{"formula": "Ga₂AlP₃", "sg": "I4̄m2", "case": "(100) facet, 5.8 Å slab", "xc": "HSE06@PBE", "calculated band gap [eV]": 1.08}
{"formula": "Ni₂AuSn", "sg": "Cmcm", "xc": "MACE-MPA-0 (machine-learned potential)", "volume [Å³ per atom]": 14.8}
{"formula": "Ti", "sg": "Fm-3m", "xc": "PET-OMat-S (machine-learned potential)", "volume [Å³ per atom]": 17.2, "lab value": "Ti (P63/mmc): volume 17.64 Å³/atom (diffraction)"}
{"formula": "K₂GeAs₂", "sg": "Ibam", "case": "neutral Ge monovacancy, periodic cell with 30 atoms", "xc": "r²SCAN+D3(BJ)", "net spin moment of the cell [μB]": 4, "largest spin moment on one atom [μB]": 0.339}
{"formula": "V2Co2SnSi", "sg": "P-4m2", "xc": "PBE", "remark": "doubtful", "mean electronic relative permittivity": 30.93, "long-wavelength refractive index (mean over directions)": 5.562}
{"formula": "LiAg₂Ge", "sg": "Fm3̄m", "case": "(110) facet, 6.8 Å slab", "xc": "MACE-MPA-0 (machine-learned potential)", "surface energy [J/m²]": 0.70}
{"formula": "VGe₃", "sg": "Pm3̄n", "xc": "PBE", "density of states within about 0.4 eV of the Fermi level [states/eV per atom]": 0.636, "spin polarisation near the Fermi level [%]": -9.65, "largest spin moment on one atom [μB]": 1.463}
{"formula": "Cd2Hg2SeTe3", "sg": "P3m1", "case": "(11-20) surface, 4.5 Å film", "xc": "PBEsol", "surface energy [J/m²]": 0.16}
{"formula": "Y3TiO6", "sg": "P-62m", "case": "P substituting for O (next to 2 Ti), 8.33% P", "xc": "r²SCAN+rVV10", "density of states within about 0.4 eV of the Fermi level [states/eV per atom]": 0.278, "spin polarisation near the Fermi level [%]": 50.62, "net spin moment of the cell [μB]": 0.761, "largest spin moment on one atom [μB]": 0.310}
{"formula": "Ca₃Hg₂", "sg": "P4/mbm", "case": "(100) facet, 4.2 Å slab", "xc": "PBEsol", "density of states within about 0.2 eV of the Fermi level [states/eV per atom]": 0.850}
{"formula": "Y₂ScInN₄", "sg": "Cm", "xc": "PBE", "lowest optical phonon at the zone centre (negative if imaginary) [cm⁻¹]": 102.2}
{"formula": "MoVS₂Se₂", "sg": "P3m1", "case": "substitutional P impurity at the Se site (next to 3 Mo), 1 of 8 replaced", "xc": "LDA", "density of states within about 0.4 eV of the Fermi level [states/eV per atom]": 0.465, "spin polarisation near the Fermi level [%]": -13.32, "net spin moment of the cell [μB]": 2.761, "largest spin moment on one atom [μB]": 0.788}
{"formula": "Ba4SO3", "sg": "Pm-3m", "xc": "PBEsol", "volume [Å³ per atom]": 24.0}
{"formula": "Cu4Zn", "sg": "I4/m", "case": "Au substituting for Zn, 16.7% Au", "xc": "PBE", "density of states within about 0.4 eV of the Fermi level [states/eV per atom]": 0.313}
{"formula": "BiSbSe₃", "sg": "Pnma", "case": "(100) facet, 11.6 Å slab", "xc": "PW91", "electron affinity [eV]": 4.43}
{"formula": "In₅GaAs₆", "sg": "Pm", "xc": "MACE-MPA-0+D3(BJ) (machine-learned potential)", "volume [Å³ per atom]": 27.8}
{"formula": "Co₂GaAs", "sg": "P2₁", "case": "(001) facet, 14.2 Å slab", "xc": "PBE", "surface energy [J/m²]": 1.09}
{"formula": "Cd₂Hg₃ZnTe₆", "sg": "Cm", "xc": "LDA", "shear modulus (Hill average) [GPa]": 15.80, "Young's modulus (Hill average) [GPa]": 42.65, "Poisson's ratio (Hill average)": 0.350, "longitudinal speed of sound in a polycrystal [km/s]": 3.102, "transverse speed of sound in a polycrystal [km/s]": 1.490, "elastic Debye temperature [K]": 156.7}
{"formula": "Ti2GeSi3", "sg": "C2", "xc": "PBE", "energy of formation [eV per atom]": -0.50}
{"formula": "ordered Al₀.₅Ga₀.₅N", "sg": "Pca2₁", "xc": "PET-OMAD-S (machine-learned potential)", "volume [Å³ per atom]": 10.9}
{"formula": "Ni3Al4", "sg": "C2/m", "xc": "PBE", "shortest distance between two atoms [Å]": 2.406}
{"formula": "Re₃N", "sg": "P6̄m2", "case": "(112̄0) facet, 5.6 Å slab", "xc": "LDA", "remark": "doubtful: it includes the strain energy of another functional's geometry", "surface energy [J/m²]": 4.08}
{"formula": "ordered Ga₀.₂₅Al₀.₇₅", "sg": "P2₁/m", "case": "(100) facet, 6.6 Å slab", "xc": "PBEsol+D3(BJ)", "remark": "doubtful: it includes the strain energy of another functional's geometry", "surface energy [J/m²]": 1.21}
{"formula": "ferroelectric LiTaO3", "sg": "R3c", "case": "W substituting for Ta, 1 in 8", "xc": "LDA", "calculated widest gap near the Fermi level [eV]": 2.826, "calculated gap between filled and empty levels [eV]": 0.000, "lab value": "undoped LiTaO3 (R3c): band gap 4.7 eV"}